At the Tersoff (force field) level, GeSi2 (P-3m1) shows a V/N of 20.8 A^3/atom. According to PET-OMAD-S+D3(BJ) (machine-learned potential), Sn$_3$S$_5$Se (P31m) (ε$_{biax}$ = +1.5% in the (0001) plane) has a V/N of 21.7 A^3/atom. According to PET-MAD-S 1.6 (machine-learned potential), cubic Mg$_2$Si (at 1.5 GPa) has a V/N of 20.6 A^3/atom. Measurements on Mg2Si (Fm-3m) at ambient pressure find a volume of 21.22 Å³/atom (diffraction). According to r2SCAN+rVV10, SnTi$_2$Se$_6$ (C2/m) has a V/N of 24.2 A^3/atom. At the r2SCAN level, Sc2GaN3 (I4/mmm) shows a V/N of 10.8 A^3/atom. At the PBEsol level, Ca3MoO6 (R3) shows a V/N of 13.1 A^3/atom. At the vdW-DF3-opt1 level, HfNCl (Pmmn) shows a V/N of 19.0 A^3/atom. According to HSE06, Ba2V3O9 (P21) has a V/N of 15.1 A^3/atom. As measured, it has a volume of 14.70 Å³/atom (diffraction). At the PBEsol level, ordered Ga$_{0.25}$Al$_{0.75}$As (P2/m) shows a V/N of 18.3 A^3/atom. At the r2SCAN+rVV10 level, TaRu$_2$Ag (I$\bar{4}$m2) shows a V/N of 15.0 A^3/atom. At the PBEsol level, LaYSc$_2$Au$_4$Ga$_4$ (C2/m) shows a V/N of 19.8 A^3/atom. According to LDA, CdO (R3m) ([0001] axis strained uniaxially by +2%) has a V/N of 15.9 A^3/atom. In experiments on unstrained CdO (Fm-3m), the volume is 12.94 Å³/atom (diffraction).